Net moment, by material and method

Th2Zn17-type Y2Fe17: calculated: DFT-r2SCAN 2.262 μB/atom | lab: 1.737 μB (saturation moment per atom, 10 K, neutron powder diffraction)
gamma-CoV2O6 (P-1): calculated: r2SCAN+U 0.333 μB/atom; PBE+U 0.111 μB/atom; DFT-r2SCAN 0.111 μB/atom | lab: 0.3222 μB (saturation moment per atom, powder, in a saturating field, 2 K, magnetisation isotherm)
NdAlGe (I41md): calculated: WC 1.168 μB/atom; DFT (LDA) 1.165 μB/atom; MS2 1.097 μB/atom; LAK 1.125 μB/atom; DFT-PBE 1.157 μB/atom | lab: 0.9367 μB (saturation moment per atom, tetragonal LaPtSi type, 1.8 K, high-field magnetisation); 0.9333 μB (saturation moment per atom, noncentrosymmetric tetragonal I4_1md, single crystal, in a saturating field, 2 K, magnetometry); 0.9667 μB (saturation moment per atom, LaPtSi-type tetragonal, single crystal, in a saturating field, 2 K, magnetisation)
YMn6Sn4Ge2 (P6/mmm): calculated: DFT-r2SCAN 0 μB/atom; DFT-PBEsol 0.941 μB/atom; optB86b-vdW 0.932 μB/atom; DFT-PBE 0.947 μB/atom; PW91 0.943 μB/atom | lab: 0.9846 μB (saturation moment per atom, hexagonal, Ge on 2c, single crystal, 1.8 K, DC magnetization)
tetragonal inverse Heusler Mn2RhSn: calculated: r2SCAN+rVV10 0 μB/atom; DFT-PBE 0.177 μB/atom; DFT-r2SCAN 0 μB/atom | lab: 0.4925 μB (saturation moment per atom, inverse tetragonal Heusler, 1.8 K, SQUID magnetometry)
L21 Cu2MnAl: calculated: HISS 1.091 μB/atom; DFT-r2SCAN 0.945 μB/atom; DFT-PBE 0.875 μB/atom; DFT (LDA) 0.814 μB/atom; DFT-PBEsol 0.855 μB/atom | lab: 0.9 μB (saturation moment per atom)
hexagonal Gd(OH)3: calculated: r2SCAN+rVV10 0 μB/atom; DFT-PBE 1 μB/atom; DFT-r2SCAN 0 μB/atom | lab: 0.9986 μB (saturation moment per atom, powder, in a saturating field, 2 K, SQUID magnetisation)
NdMn2Si2 (I4/mmm): calculated: DFT-r2SCAN 1.481 μB/atom; LAK 1.52 μB/atom; PBEsol+U 1.29 μB/atom; DFT-PBEsol 1.306 μB/atom | lab: 1.03 μB (saturation moment per atom, ThCr2Si2 type, powder, 4.2 K, at 20 kOe, Faraday method)